DFT results

## SiC(0 0 1) surface (Pbca)
r²SCAN results
surface energy: 3.23 J/m2
measured: SiC (hexagonal, P63mc): mean surface energy = 3 J/m²

## FeNiSb6 (Pn-3), temperature: 300, grain: 50
Boltzmann equation in PET-MAD, on a structure that the potential relaxed and DFT didn't results
κl,avg (grain size 50 nm, 300 K, MLIP-BTE): 2.21 W/m·K

## ReIrB4 (Pmma)
r²SCAN results
magnetic moment per atom: 0.00 μB/atom

## CrMn5Al2Si10 (P2)
r²SCAN results
volume per atom: 11.7 Å3/atom

## GdMnNi2Cu2 (Imm2), (101) surface
r²SCAN results
surface energy: 1.56 J/m2

## Y2Co3Al9 (Cmcm)
r2SCAN, from the Fermi surface results
mean intraband plasma frequency: 2.82 eV

## BeAlAsTe(01-18) surface (R3m)
r²SCAN results
surface energy: 0.66 J/m2

## LuCuO2 (P63/mmc)
r²SCAN results
mean sound velocity (Debye average): 2.44 km/s
longitudinal sound velocity along the fastest direction: 6.45 km/s
minimum acoustic velocity v_min over all propagation directions: 1.41 km/s
Zac (polycrystalline): 38.3 MRayl
amorphous limit of the lattice thermal conductivity at 300 K from the Cahill model: 0.80 W/m·K

## YWN3(1 1 0) surface (C2/c)
r²SCAN results
E_vac − E_VBM: 5.40 eV

## Gd5Y3O12 (I2_12_12_1)
r²SCAN results
remark: without scattering by spins
aa component of the lattice thermal conductivity tensor at 300 K (BTE with r2SCAN force constants): 9.87 W/m·K
lattice thermal conductivity along the b axis at 300 K (BTE, r2SCAN): 9.88 W/m·K
lattice thermal conductivity κL in the c direction at 300 K from the phonon BTE with the r2SCAN functional: 9.54 W/m·K
directionally averaged lattice thermal conductivity κl at 300 K for a monoisotopic composition (Peierls–Boltzmann equation, r2SCAN): 9.82 W/m·K
largest principal value of the r2SCAN BTE lattice thermal conductivity tensor at 300 K: 9.88 W/m·K

## CaSnTe2 (R-3m)
r2SCAN+rVV10 results
magnetic moment per atom: 0.00 μB/atom

## LiCuO2 (I4_1/amd)
Meep, on r2SCAN+U with the gap of HSE06 results
wire-grid polarisation extinction ratio for 365 nm light: 32.2 dB
wire grid polarizer transmission (365 nm): 66 %

## RbKZrTe3 (C2/m)
r2SCAN+rVV10 with independent particles and HSE06's gap, at long wavelengths results
IPA birefringence Δn(0) in the static limit: 0.209
zero-frequency IPA refractive index n(0): 2.69

## YTc2 (C2/c)
r²SCAN results
volume per atom: 18.5 Å3/atom
measured: YTc2 (P63/mmc): volume = 18.43 Å³/atom (diffraction)

## TmMn6GaGe5 (Cmm2)
r²SCAN results
remark: 4f moments left out
largest atom-resolved magnetic moment: 3.38 μB
magnetisation μ0M: 0.00 T
absolute value of the spin polarization at EF: 0.00 %
energy of the lowest non-ferromagnetic order relative to the ferromagnetic state: -22 meV per magnetic atom

## LaCI (C2/m)
r²SCAN results
magnetic moment per atom: 0.00 μB/atom